First-principles data

When Sc₆BeTe₂ in No. 189 is calculated with r2SCAN+rVV10, the shear modulus is 54 GPa and the Young's modulus is 131 GPa.
We ran G0W0 from HSE06 on LaAs2 in P21/c (start: HSE06) and found that its least direct gap by G0W0 from HSE06 is 1.40 eV and its excess of the least direct gap over the band gap by G0W0 from HSE06 is 0.83 eV.
We ran Boltzmann equation in PBEsol on MgZn₃Se₄ in No. 215 (temperature: 300) and found that its mean lattice thermal conductivity at 300 K by the Boltzmann equation in PBEsol is 11.79 W/(m K), its lattice thermal conductivity in its worst direction at 300 K by the Boltzmann equation in PBEsol is 11.79 W/(m K), its ratio of the best direction's lattice thermal conductivity to the worst's at 300 K by the Boltzmann equation in PBEsol is 1.00, its mean width of the phonons, as a share of their frequency, at 300 K by the Boltzmann equation in PBEsol is 1.00 % and its share of the lattice thermal conductivity that is tunnelling between modes at 300 K by the Boltzmann equation in PBEsol is 1.62 %.
We ran r2SCAN on the (100) surface plane of NiAl₂ in No. 139 (no spin) and found that its work function is 4.6 eV.
When Ca₂Mo₃O₈ in No. 2 is calculated with r2SCAN+U, the volume is 13 Å³/atom.
Experiment gives PbZrO3 (Amm2) a volume of 14.36 Å³/atom (diffraction). We ran r2SCAN on PbZrO3 in Amm2 and found that its volume is 15 Å³/atom.
We ran r2SCAN, harmonic on La₂Zn₃Ge₆ in No. 63 and found that its root-mean-square displacement of Ge along one axis at 298 K by r2SCAN is 0.0873 Å.
We ran r2SCAN with independent particles and HSE06's gap on MgGe₂O₅ in No. 55 and found that its Abbe number is 54.7, its spread of the onset of absorption between polarisations is 0.53 eV, its electronic permittivity by independent particles is 3.31, its limiting solar efficiency of a film 500 nm thick is 0.0 % and its absorption coefficient at 589 nm is 0.00 per μm.
When VO2 (P21/c) is measured, the thermal conductivity is 3.5 W/(m K) (polycrystal, 99% dense, 295 K, laser flash). We ran Boltzmann equation in r2SCAN on VO₂(B) in No. 12 (remark: without scattering by electrons or spins) and found that its ratio of the lattice thermal conductivity in r2SCAN at 300 K in the best direction to that in the worst is 1.35, its lattice thermal conductivity in r2SCAN at 300 K in the worst direction is 7.29 W/(m K) and its mean lattice thermal conductivity at 300 K by the Boltzmann equation in r2SCAN is 8.26 W/(m K).
When rock-salt YAs in Fm-3m is calculated with r2SCAN, the net magnetic moment is 0.0 μB/atom.
When NiUSe₃ in No. 62 is calculated with r2SCAN (remark: the magnetic order is undecided), the net magnetic moment is 0.4 μB/atom.
We ran r2SCAN on the (100) surface plane of Nb₃C in No. 59 and found that its surface energy is 2.5 J/m2.
We ran r2SCAN+rVV10 on Sb₂Se₃ in No. 14 and found that its lattice thermal conductivity in r2SCAN with dispersion forces at 300 K in the best direction is 1.8 W/(m K).
We ran a photodiode's simulation (drift-diffusion, with HSE06's gap and AMSET on r2SCAN's bands) on NaReO₄ in No. 88 and found that its photodiode bandwidth is 0.40 GHz, its bandwidth-efficiency product is 0.40 GHz, its saturation current density is 36.6 A/cm² and its quantum efficiency at 193 nm is 100 %.
In experiments on Sr2SnO4 (Cmce), the optical gap is 4.6 eV (roughly, at an unstated temperature, by optical absorption). We ran HSE06 on Sr₂SnO₄ in No. 55 and found that its calculated least direct gap is 4.21 eV.
We ran r2SCAN on Sc₄AgZn₃ in No. 166 and found that its formation energy is -0.4 eV/atom.